{"compound": "Ti2Pt2NiCuAl2", "space_group": "P-4m2", "system": "ε_[001] = -3%, uniaxial", "method": "r²SCAN", "average volume per atom [Å³/atom]": 14.1}
{"compound": "ZrSiSb2", "space_group": "Amm2", "method": "PET-OMat-S (machine-learned potential)", "average volume per atom [Å³/atom]": 22.5}
{"compound": "LaSnO", "space_group": "P4/nmm", "method": "LDA", "average volume per atom [Å³/atom]": 22.1}
{"compound": "CdAt2", "space_group": "R-3m", "system": "at 2 GPa", "method": "rVV10", "average volume per atom [Å³/atom]": 36.7}
{"compound": "Co2Al2Si", "space_group": "P-3m1", "method": "WC", "average volume per atom [Å³/atom]": 12.8}
{"compound": "Zr3MoN4", "space_group": "Pmm2", "method": "vdW-DF-C09", "average volume per atom [Å³/atom]": 11.3}
{"compound": "chalcopyrite ZnSnP2", "space_group": "I-42d", "system": "+1.6% biaxial strain in the (100) plane", "method": "GGA-PBEsol", "average volume per atom [Å³/atom]": 22.6}
{"compound": "PtS", "space_group": "P4_2/mmc", "method": "PET-OMAD-S (machine-learned potential)", "average volume per atom [Å³/atom]": 18.3, "experiment": "volume = 18.36 Å³/atom (diffraction)"}